{"compound": "(110)-oriented chalcopyrite silver indium diselenide surface", "space_group": "#122", "system": "4.3-Å-thick slab", "method": "r2SCAN", "electron affinity (EA) [eV]": 3.89}
{"compound": "ordered Hf0.25Zr0.75S2", "space_group": "#166", "method": "r2SCAN+D3(BJ)", "hole effective mass (harmonic mean over directions) [m_e]": 0.786, "excess enthalpy over a mechanical mixture of R-3m HfS2 and R-3m ZrS2 [meV atom⁻¹]": 0.727}
{"compound": "Ca3Ga4Al2", "space_group": "#12", "system": "neutral Al_Ca (13-fold site), supercell size: 27 atoms, reference: pure elements", "method": "SevenNet-0 (machine-learned potential)", "defect formation enthalpy ΔHf [eV]": 1.44}
{"compound": "(0001)-oriented D019 MoIr3 surface", "system": "4.4-Å-thick slab", "method": "PBEsol+DMFT", "largest long-lived d-shell local moment in the paramagnetic state [μ_B]": 0.102, "max. d-shell μ_inst [μ_B]": 1.798, "quasiparticle mass enhancement 1/Z": 1.028}
{"compound": "InGa5P3As3", "space_group": "Pmm2", "system": "neutral O interstitial, 24-atom cell", "method": "TASK", "computed max. energy gap near EF [eV]": 1.760, "computed energy separation between the highest filled and lowest empty states [eV]": 1.760}
{"compound": "Ca3MnN3", "space_group": "Cmcm", "system": "neutral Mn vacancy, 56-atom cell, from the pure elements", "method": "PBEsol", "defect formation enthalpy ΔHf [eV]": 4.38}
{"compound": "BaB2GeO6", "space_group": "R-3", "method": "MACE-MPA-0 (machine-learned potential)", "C44 [GPa]": 34.21, "VRH Poisson's ratio": 0.296}
{"compound": "(10-10)-oriented Sc6MnAs2 surface", "space_group": "#189", "system": "12.5-Å-thick slab", "method": "r2SCAN+rVV10", "near-Fermi-level density of states (DOS, window half-width ≈ 0.2 eV) [states/eV per atom]": 0.797}
{"compound": "ordered In0.5Ga0.5P0.25As0.75", "space_group": "#5", "system": "Ge_As (site 1 of 2), 1-in-12 replacement", "method": "r2SCAN+SOC", "energy of substitution [eV]": 1.47}
{"compound": "AgCu5Zn4", "space_group": "P4/mmm", "system": "(110) surface, 8.3 Å film", "method": "PBEsol", "remark": "doubtful: the cells may differ in a second way, such as a distortion that only some of them made, so their differences needn't come from the stated change", "E_vac − EF [eV]": 4.60}
{"compound": "ordered Hf0.75Zr0.25WAg", "space_group": "#107", "method": "PET-OMat-S (machine-learned potential)", "formation energy per atom [eV per atom]": -0.04}
{"compound": "(010)-oriented Sc6Au5Ga surface", "space_group": "#65", "system": "7.1-Å-thick slab", "method": "r2SCAN+SOC", "E_vac − EF [eV]": 3.75}
{"compound": "Si7C", "space_group": "#6", "system": "P_Si (site 5 of 7), 3.57% P-doped", "method": "GFN1-xTB (tight binding)", "near-Fermi-level density of states (DOS, window half-width ≈ 0.4 eV) [states/eV per atom]": 0.229}
{"compound": "(100)-oriented GaAl2AsSb2 surface", "space_group": "#119", "system": "8.5-Å-thick slab", "method": "PBEsol", "γ_surf [J/m2]": 0.63}
{"compound": "GaAl6P2As5", "space_group": "Imm2", "system": "Si substituting for As (site 4 of 5), 1 in 10", "method": "HSE06", "remark": "doubtful: the run may have ended in a false, metastable or unconverged electronic or spin state", "computed max. energy gap near EF [eV]": 1.483}
{"compound": "LaInF6", "space_group": "#225", "system": "Cl_F, 1-in-24 replacement", "method": "HSE06", "remark": "doubtful: it includes the strain energy of another functional's geometry", "energy of substitution [eV]": 2.43}
{"compound": "ordered Zr0.75Ti0.25Se", "space_group": "#43", "method": "r2SCAN", "near-Fermi-level density of states (DOS, window half-width ≈ 0.4 eV) [states/eV per atom]": 0.469}
{"compound": "Nb2V3Fe", "space_group": "#194", "method": "r2SCAN+rVV10", "mean atomic volume [Å^3/atom]": 14.4}
{"compound": "Li2CoGeS4", "space_group": "Pc", "system": "Al substituting for Co, 1 in 4", "method": "HSE06", "computed energy separation between the highest filled and lowest empty states [eV]": 1.187, "net magnetic moment of the simulation cell (spin only) [μ_B]": 8, "highest spin moment of any atom [μ_B]": 2.578}
{"compound": "Pt2STe3", "space_group": "C2/m", "method": "r2SCAN-L", "near-Fermi-level density of states (DOS, window half-width ≈ 0.4 eV) [states/eV per atom]": 0.251}
{"compound": "Ba2Sr3InGa5", "space_group": "#187", "system": "neutral V_Ba, 33-atom supercell", "method": "HSE12s", "near-Fermi-level density of states (DOS, window half-width ≈ 0.4 eV) [states/eV per atom]": 0.580}
{"compound": "Cd3Zn2S2Se3", "space_group": "R3m", "system": "(11-20) surface, 8.2 Å film", "method": "optPBE-vdW", "remark": "doubtful: it includes the strain energy of another functional's geometry", "γ_surf [J/m2]": 0.38}
{"compound": "rhombohedral tungsten disulphide", "system": "free-standing 2D crystal, 1 monolayer", "method": "HSEsol", "computed energy gap [eV]": 2.31, "experiment": "WS2 (R3m): optical gap 2.02 eV (film, 1 layer, photoluminescence band centre)"}
{"compound": "SrCa5O6", "space_group": "#12", "system": "Bi_Ca (site 1 of 3), 1-in-15 replacement", "method": "LDA", "net magnetic moment of the simulation cell (spin only) [μ_B]": 1, "highest spin moment of any atom [μ_B]": 0.378}
{"compound": "TiCuGeSi", "space_group": "#129", "system": "neutral Si_Cu, 32-atom supercell", "method": "HSE06", "near-Fermi-level density of states (DOS, window half-width ≈ 0.4 eV) [states/eV per atom]": 0.227}
{"compound": "Ta2N", "space_group": "P-31m", "system": "Sc substituting for Ta, 1 in 18", "method": "r2SCAN", "energy of substitution [eV]": -0.92}
{"compound": "(100)-oriented TiMo2Ga2 surface", "space_group": "#127", "system": "6.7-Å-thick slab", "method": "r2SCAN+SOC", "computed energy gap [eV]": 0.00}
{"compound": "(110)-oriented YNiF5 surface", "space_group": "#15", "system": "10.1-Å-thick slab", "method": "BEEF-vdW", "remark": "not the ground state; doubtful: it includes the strain energy of another functional's geometry", "γ_surf [J/m2]": 0.85}
{"compound": "Pt3Ag2", "space_group": "R-3m", "method": "vdW-DF-C09", "remark": "doubtful: it includes the strain energy of another functional's geometry", "formation energy per atom [eV per atom]": -0.01}
{"compound": "(110)-oriented CoAg3Zn4 surface", "space_group": "#123", "system": "8.0-Å-thick slab", "method": "MACE-MPA-0 (machine-learned potential)", "γ_surf [J/m2]": 0.96}
{"compound": "Mg5In4Al", "space_group": "P4/mmm", "method": "HSE06", "remark": "doubtful: it includes the strain energy of another functional's geometry", "formation energy per atom [eV per atom]": -0.09}
{"compound": "(100)-oriented Ba2InO3Br surface", "space_group": "#129", "system": "4.2-Å-thick slab", "method": "N12-SX", "IP [eV]": 5.91}